At the PBE level, NaCl-type CeTe shows a DOS near EF (about ±0.2 eV) of 3.872 states/eV per atom, a mean magnitude of the group velocity on the Fermi surface of 1.033 10⁵ m/s, a spin polarisation in the vicinity of the Fermi level of 76.21 % and a largest atomic spin magnetic moment of 0.830 μB. In experiments on CeTe (Fm-3m), the ordered moment is 0.3 μB (for Ce).
At the r2SCAN+rVV10 level, Te2Zr (Pa-3) (remark: doubtful: it includes the strain energy of another functional's geometry) shows an energy relative to the 1T phase of 275.2 meV atom⁻¹.
At the PBEsol level, MoIrCoNi (Pmmm) (+3% shear strain between [100] and [001]) shows a DOS near EF (about ±0.2 eV) of 1.097 states/eV per atom, a mean magnitude of the group velocity on the Fermi surface of 2.420 10⁵ m/s, a ΔE vs. the undeformed cell of 5.152 meV atom⁻¹ and a shear component of the stress tensor of 4.328 GPa.
At the PBEsol level, B11 TiAg (P4/nmm) (+0.75% uniaxial strain along [100]) shows a lattice constant c of 7.994 Å, a mass density of 7.777 g/cm³, a ⟨dNN⟩ of 2.820 Å, a d_min(Ti–first shell) of 2.766 Å, a maximum distance from Ti to its first-shell neighbors of 2.895 Å and a ⟨ε⊥⟩ of -0.220 %. Experiment gives unstrained TiAg (γCuTi type (B11), P4/nmm) a = 2.9, c = 8.15 Å (converted to the accepted unit cell).
At the r2SCAN+D4 level, Sb (R-3m) shows a volume per atom of 29.0 Å³ per atom. In experiments on Sb (Pm-3m), the volume is 31.55 Å³/atom (diffraction).
According to PBEsol, O2Si (I4/mmm) has a calculated E_gap of 5.47 eV. In experiments on O2Si (phase not stated), the band gap is 9.0 eV (indirect).
At the PBE level, C4Nb3Ta (C2/m) shows a heat of formation of -0.64 eV/atom.
According to LDA, MoTe4W (P-6m2) (remark: doubtful: it includes the strain energy of another functional's geometry) has an energy relative to the ordered P-3m1 structure of -0.124 meV atom⁻¹.
According to PBE0@PBE, wurtzite CdTe (P63mc) (+0.5% uniaxial strain along [1-100]) has a calculated smallest direct gap of 2.227 eV. In the lab, CdTe (P63mc) shows a band gap of 1.47 eV (film, UV-Vis absorption).
According to PBE, CNV2 (P4/mmm) has a unit-cell edge length a of 2.925 Å, a lattice constant c of 4.140 Å, a mass density of 5.996 g/cm³ and a ⟨dNN⟩ of 2.068 Å.
At the PBE level, HfO4Zr (P-4m2) (remark: doubtful) shows a lowest optical-branch frequency at the BZ center (negative for an imaginary mode) of 54.33 1/cm.
According to PBEsol, AlPbY (Cmcm) has a volume per atom of 24.1 Å³ per atom.
According to PBEsol, CdMgO4Zn2 (P3m1) (P3m1 order with 30% unlike pairs) has a volume per atom of 12.9 Å³ per atom.
According to PBE, Fe6Ga6Sm (Immm) has a volume per atom of 14.4 Å³ per atom.
According to rigid-ion Morse (force field), SnSiO4 (Pnc2) (+1.12% shear strain between [001] and [010]) has a ΔE vs. the undeformed cell of 0.375 meV atom⁻¹ and a shear component of the stress tensor of 1.035 GPa.
At the HSE03 level, S3SeSnW (P3m1) (+2% biaxial strain in the (0001) plane) (remark: doubtful: the gap is so narrow that the bands may be crossed or inverted) shows a calculated smallest direct gap of 1.266 eV.
At the r2SCAN+D3(BJ) level, La2O5Re (P4/n) shows an elastic modulus C13 of 89.59 GPa, an elastic modulus C33 of 163.8 GPa, an elastic modulus C44 of 59.75 GPa, a polycrystalline Poisson's ratio ν (Hill average) of 0.309, a polycrystalline longitudinal sound velocity of 5.242 km/s and a vt (polycrystal) of 2.756 km/s.
At the PBEsol level, CaHf2W2S6 (P4/mmm) shows a volume per atom of 19.0 Å³ per atom.
According to PET-OMat-S (machine-learned potential), Hg2SeTe (P3m1) has an arithmetic mean of the Voigt and Reuss shear moduli of 13.10 GPa, an E_VRH of 35.01 GPa, an elastic modulus C11 of 53.72 GPa, an elastic modulus C12 of 29.62 GPa, an elastic modulus C13 of 22.60 GPa and an elastic modulus C33 of 62.91 GPa.
According to HSE06@PBE, M'-O4TaY has a calculated E_gap of 5.93 eV. Measurements on it find a band gap of 5.1 eV (powder, absorption edge and luminescence excitation).
At the PET-OMat-S (machine-learned potential) level, LiMg2O4 (Imma) shows a volume per atom of 10.1 Å³ per atom.
At the rVV10 level, 4H-SZn (started as P63mc (form 2)) (remark: doubtful: it includes the strain energy of another functional's geometry) shows an energy difference ΔE with respect to the wurtzite phase of -2.42 meV atom⁻¹.
At the PBE level, a 2D sheet of Ga2MnS4 (+0.75% biaxial strain in its plane) shows a DOS near EF (about ±0.2 eV) of 0.279 states/eV per atom, a spin polarisation in the vicinity of the Fermi level of 17.13 %, a largest atomic spin magnetic moment of 3.898 μB, a ΔE vs. the undeformed cell of 0.476 meV atom⁻¹ and an average in-plane stress (tensile positive) of 0.957 N/m.
According to PBEsol, PtPd2NiSi4 (Pm) (+1.5% biaxial strain in the (001) plane) has a maximum distance from Ni to its first-shell neighbors of 2.507 Å and a strain along the (001) plane normal of -1.444 %.
At the LDA level, GaInN2 (P3m1) shows a calculated smallest direct gap of 0.189 eV. Measurements on In0.5Ga0.5N (alloy, wurtzite, P63mc) find a band gap of 1.75 eV (film, 295 K, optical absorption).
According to PBE, LiRu2Tl (I4/mmm) has a total magnetic moment per atom of 0.53 μB/atom.
According to MACE-MPA-0 (machine-learned potential), HfS4Sn (P-4m2) (at 6 GPa) has a volume per atom of 20.1 Å³ per atom.
According to LDA, Nb2O8VW (Cmm2) (-4.5% biaxial strain in the (001) plane, other dimensions held) has a total magnetic moment per atom of 0.16 μB/atom.
According to HSE06@PBE, In3Al2BN6 (P3m1) has a calculated smallest direct gap of 1.650 eV.
At the PBE level, HNi (P42/mmc) shows a volume per atom of 7.1 Å³ per atom.
At the r2SCAN+rVV10 level, ZrSnS4 (P2/m) (remark: doubtful: it includes the strain energy of another functional's geometry) shows a heat of formation of -1.16 eV/atom.
At the PET-OMat-S (machine-learned potential) level, GeSc2SiV2 (P4mm) (remark: without LO-TO splitting) shows a highest Γ-point phonon frequency of 336 1/cm.